{"formula": "4H-GeC", "sg": "P6_3mc, No. 186", "case": "ε_biax = +2% in the (0001) plane, all other strains zero", "xc": "GW (G0W0 from PBE)", "calculated direct band gap [eV]": 3.463}
{"formula": "α-PbO2-type SnO2", "sg": "Pbcn, No. 60", "xc": "PBE0@PBE", "calculated direct band gap [eV]": 3.708, "experimental value": "SnO2 (Pbcn): band gap = 3.74 eV (film, optical transmission)"}
{"formula": "LiAg3H4F8", "sg": "R-3m, No. 166", "case": "at a pressure of 3 GPa", "xc": "PBE0@PBE", "calculated direct band gap [eV]": 4.645}
{"formula": "rock-salt CaS", "xc": "r2SCAN", "calculated direct band gap [eV]": 3.639, "experimental value": "smallest direct gap = 5.34 eV (NaCl structure, 2 K, at X)"}
{"formula": "GeBi4Te7", "sg": "P-3m1", "xc": "HSE06@PBE", "calculated direct band gap [eV]": 0.661, "experimental value": "band gap = 0.22 eV (0 K, intrinsic conductivity against temperature)"}
{"formula": "rutile MgF2", "case": "under biaxial strain of +1.6% in the (001) plane", "xc": "GW (G0W0 from PBE)", "calculated direct band gap [eV]": 10.99, "experimental value": "unstrained MgF2 (P42/mnm): band gap = 12.4 eV (reflectance)"}
{"formula": "GaSb-I", "xc": "B3LYP", "calculated direct band gap [eV]": 0.891, "experimental value": "band gap = 0.73 eV (zinc blende, 300 K, direct)"}
{"formula": "K3NbO8", "sg": "I-42m", "xc": "optB88-vdW", "calculated direct band gap [eV]": 2.904}